First-principles data

Q: What does PBEsol+DMFT give for orthorhombic Ru3Pt [Imm2] (lattice fixed to that of Ru3Ni)?
A: The largest lasting moment of a d shell in the paramagnet is 0.107 μB, the largest instantaneous moment of a d shell is 1.570 μB and the mass enhancement of the quasiparticles is 1.148.

Task: estimate the HSE06 result for hexagonal ZnAl2B6 [P6/mmm] (P6/mmm site ordering, fraction of unlike pairs = 42%) (remark: doubtful: it includes the strain energy of another functional's geometry).
Answer: energy relative to the P6/mmm order with 50% unlike pairs -3.969 meV/atom

Q: What does PET-OMat-S (machine-learned potential) give for orthorhombic MoAg2 [Cmcm] (remark: without LO-TO splitting)?
A: The highest zone-center phonon is 212 cm⁻¹.

Q: What does PBEsol give for TaAsSe [P4/nmm]?
A: The volume is 18 Å³ per atom.

Task: estimate the rVV10+U result for PuO [R-3m] (remark: doubtful).
Answer: density of states within about 0.4 eV of the Fermi level 0.436 states/eV per atom

Q: What does PBEsol+D3 give for chalcopyrite copper gallium sulfide [I-42d] (uniaxial strain ε = -1% along [110])?
A: The hole mass (harmonic mean over directions) is 0.367 m_e.
Measurements on unstrained CuGaS2 (I-42d) find a hole mass of 0.69 m_e (single crystal, Hall-effect analysis).

Q: What does PET-OMat-S (machine-learned potential) give for Pb4SnSTe4 [I4mm]?
A: The lowest optical phonon at the zone centre (negative if imaginary) is -75.17 cm⁻¹.

Task: estimate the PET-OMAD-S (machine-learned potential) result for tetragonal Li4TiS4 [I-42m].
Answer: shear modulus (Hill average) 12.23 GPa, Young's modulus (Hill average) 31.63 GPa, elastic constant C11 58.59 GPa, elastic constant C12 12.83 GPa, elastic constant C13 16.76 GPa and elastic constant C33 29.59 GPa

Task: estimate the PBEsol result for SrPdBi2O6 [R3].
Answer: formation energy -1.4 eV per atom

Q: What does r2SCAN+D3(BJ) give for rhombohedral CaAsS3 [R-3]?
A: The hole mass (harmonic mean over directions) is 1.700 m_e.

Task: estimate the PBEsol result for HfRhPb [Pnma].
Answer: density of states within about 0.4 eV of the Fermi level 0.554 states/eV per atom

Q: What does r2SCAN give for orthorhombic TiRuP2O8 [Amm2]?
A: The density of states within about 0.4 eV of the Fermi level is 0.299 states/eV per atom.

Q: What does MACE-MPA-0 (machine-learned potential) give for Hf2Ti2Cr3N7 [R3m] (at 6 GPa)?
A: The volume is 9 Å³ per atom.

Task: estimate the PBEsol result for tetragonal Au2ZnGa3 [P-4m2].
Answer: density of states within about 0.4 eV of the Fermi level 0.336 states/eV per atom

Q: What does r2SCAN give for monoclinic Ag5Ni3 [P2/m]?
A: The bulk modulus is 132 GPa.

Q: What does PET-MAD-S 1.6 (machine-learned potential) give for monoclinic Sr4PBr5 [C2/m]?
A: The lowest optical phonon at the zone centre (negative if imaginary) is 34.67 cm⁻¹.

Q: What does PBEsol give for orthorhombic MoV2Ge [Ama2]?
A: The density of states within about 0.2 eV of the Fermi level is 0.695 states/eV per atom.

Q: What does LDA give for tetragonal PuPd2Si2 [I4/mmm] (ε_biax = +2.4% in the (110) plane)?
A: The magnetic moment is 0.0 μB per atom.

Q: What does HSE06+D3 give for monoclinic C6H4BrNO [P2_1/c] (remark: doubtful)?
A: The hole mass (harmonic mean over directions) is 3.790 m_e.

Q: What does PBEsol+DMFT give for trigonal calcium metavanadate (CaV2O6) [P-31m] (lattice fixed to that of SrV2O6)?
A: The largest lasting moment of a d shell in the paramagnet is 0.000 μB and the largest instantaneous moment of a d shell is 1.436 μB.

Task: estimate the PET-OMat-S (machine-learned potential) result for Ti2Pt2In [P4/mbm].
Answer: formation energy -0.8 eV per atom

Task: estimate the PBEsol result for monoclinic SrBiO3 [C2/m].
Answer: onset of strong absorption (10 per μm) 1.062 eV, reflectance at 589 nm 12.70 %, refractive index at 589 nm 2.046, extinction coefficient at 589 nm 0.312, refractive index at 193 nm 1.845 and extinction coefficient at 193 nm 1.372

Task: estimate the PBEsol result for tetragonal MnCoTiSi2 [I-4m2] (remark: without LO-TO splitting).
Answer: highest zone-center phonon 538 cm⁻¹

Q: What does CHGNet 0.3.0 (machine-learned potential) give for rhombohedral lanthanum chromite (LaCrO3) [R-3c] ((10-10)-plane biaxial strain: +3%, cell clamped out of plane)?
A: The energy relative to the unstrained cell is 18.11 meV/atom and the mean in-plane stress, positive in tension is 8.370 GPa.

Q: What does WC give for orthorhombic Pb2ZrSnO6 [Pmm2] (ε_biax = +2% in the (001) plane)?
A: The volume is 15 Å³ per atom.

Q: What does revTPSS give for C15 TaCo2 [Fd-3m]?
A: The volume is 12 Å³ per atom.
Measurements on it find a volume of 12.59 Å³/atom (diffraction).

Q: What does TM give for Fe2CoNiB4 [Pm] (Pm order) (remark: doubtful: it includes the strain energy of another functional's geometry)?
A: The energy relative to the Amm2 order is -4.055 meV/atom.

Task: estimate the MACE-MPA-0 (machine-learned potential) result for monoclinic IrBiO4 [C2/c].
Answer: bulk modulus 73 GPa

Q: What does PBEsol give for rhombohedral Fe3Sn2 [R-3m]?
A: The density of states within about 0.2 eV of the Fermi level is 0.565 states/eV per atom, the spin polarisation near the Fermi level is 10.18 % and the largest spin moment on one atom is 2.061 μB.
As measured, it has an ordered moment of 2.1 μB (single crystal, for Fe, 5 K, saturation magnetization per Fe).

Q: What does HSE06 give for Cs3RbOI2 [Immm] (+1% biaxial strain in the (001) plane)?
A: The computed band gap is 2.0 eV.

Task: estimate the HSE06+D3 result for triclinic C2H6N10O2 [P-1] (under an applied pressure of 3 GPa).
Answer: computed smallest direct gap 4.475 eV

Q: What does PBEsol give for D019 MoCo3?
A: The magnetic moment is 0.2 μB per atom.